Simulation summary

Crystal	Space group	Case	Functional	Remark	Result	measured
Ge2SSe	P21/m	isolated sheet, 3 layers	rev-vdW-DF2	-	ionization potential (IP) 4.88 eV	Ge2SSe (alloy, Pnma): ionisation energy = 5.6 eV (XPS)
Al3GaN4	Pm-3m	substitutional zinc impurity at the gallium site (Zn_Ga), 1 in 4	LDA	doubtful: it includes the strain energy of another functional's geometry	energy of substitution 1.58 eV	-
GaAl2BN4	Aem2	neutral nitrogen self-interstitial (N_i), 32-atom cell	GGA-PBE	-	cell spin magnetic moment 1 Bohr magnetons; maximum site-projected spin moment 0.455 Bohr magnetons	-
Ni2SiO4 spinel	-	substitutional bismuth impurity at the nickel site (Bi_Ni), 1 in 8	vdW-DF-C09	-	calculated max. energy gap near EF 0.564 eV; calculated energy gap between occupied and unoccupied states 0.000 eV	-
HfTaNb4N6	Amm2	neutral niobium vacancy (V_Nb) (site 1 of 4), 24-atom cell	GGA-PBE	-	electronic DOS in a window of about ±0.4 eV centered on the Fermi energy 0.280 states/eV per atom	-
Ga2AlP2As	Imm2	(010) surface, 5.9 Å film	GGA-PBE	doubtful: it includes the strain energy of another functional's geometry	E_surf 0.79 J m-2	-
CuCl	P42/ncm	isolated sheet, 1 layer	PBE+D3(BJ)	-	E_vac − E_CBM 3.24 eV	-
In3GaSe2S2	P3m1	-	revTPSS	doubtful: it includes the strain energy of another functional's geometry	E_mix (ref. In2SeS and Ga2SeS, both P-6m2) 27.00 meV/atom	-
Pt2Bi3Sb	R-3	Pb substituting for Sb, 1 in 4	GGA-PBEsol	-	unit-cell parameter a 9.354 Å; c lattice constant 11.76 Å; ⟨d⟩ from the doped site to its 4 NNs 2.865 Å; relative change in volume per atom 0.681 %	-
Al3NP2	P3m1	(11-20)-oriented surface, 7.2 Å film	HSE	-	ionization potential (IP) 6.02 eV	-
KF	Fm-3m	(110)-oriented surface, 3.8 Å film	HSE06@PBE	-	E_vac − E_CBM 0.83 eV	-
HfZrH4	C2/m	substitutional fluorine impurity at the hydrogen site (F_H) (6-fold site), 6.25% F	GGA-PBE	-	unit-cell parameter a 5.760 Å; b-axis lattice constant 3.518 Å; c lattice constant 5.657 Å; ⟨d⟩ from the doped site to its 6 NNs 2.217 Å; relative change in volume per atom 3.501 %	-
CaB3C3	R3m	substitutional yttrium impurity at the calcium site (Y_Ca), 1 in 4	r²SCAN	-	energy of substitution -1.04 eV	-
HfZr2S2Se4	P3m1	substitutional arsenic impurity at the selenium site (As_Se) (site 3 of 4), 1 in 16	PBE+D3(BJ)	-	unit-cell parameter a 3.692 Å; c lattice constant 17.61 Å; ⟨d⟩ from the doped site to its 3 NNs 2.675 Å; relative change in volume per atom -1.553 %	-
Pb2TeS	R-3m	substitutional carbon impurity at the sulfur site (C_S), under -1.5% of biaxial strain in the (0001) plane ({111} on the underlying cubic axes), 1 in 7	GGA-PBE	-	energy of substitution 5.41 eV	-
In3PAsSb	P3m1	(11-20)-oriented surface, 4.4 Å film	GGA-PBE	-	E_vac − E_CBM 3.64 eV	-
SnGe	P63mc	-	LDA	-	atomic volume 27.7 Å³ per atom	-
ScAlO3	R3	substitutional titanium impurity at the scandium site (Ti_Sc) (site 2 of 2), 1 in 8	RPBE	-	calculated max. energy gap near EF 3.780 eV; calculated energy gap between occupied and unoccupied states 0.000 eV	-
Zn2SSe	P-4m2	neutral S-on-Se antisite, 32-atom cell, from the pure elements	GGA-PBE	-	formation energy -0.23 eV	-
In2GaAs2Sb	Imm2	(010) surface, 12.9 Å film	HSEsol	-	ionization potential (IP) 4.99 eV	-
CdCl2	Pnnm	(001) surface, 7.8 Å film	HSE	-	E_vac − E_CBM 4.54 eV	-
Hf3WO8	Cmmm	-	MACE-MPA-0 (machine-learned potential)	-	lowest ω_opt(Γ) (< 0 if imaginary) 87.33 cm⁻¹	-
HfSiO4	P21/c	-	GGA-PBE	-	atomic volume 10.3 Å³ per atom	HfSiO4 (I41/amd): volume = 10.73 Å³/atom (diffraction)
LaYTa2O8	P2	-	GGA-PBEsol	-	ΔEf -3.50 eV per atom	-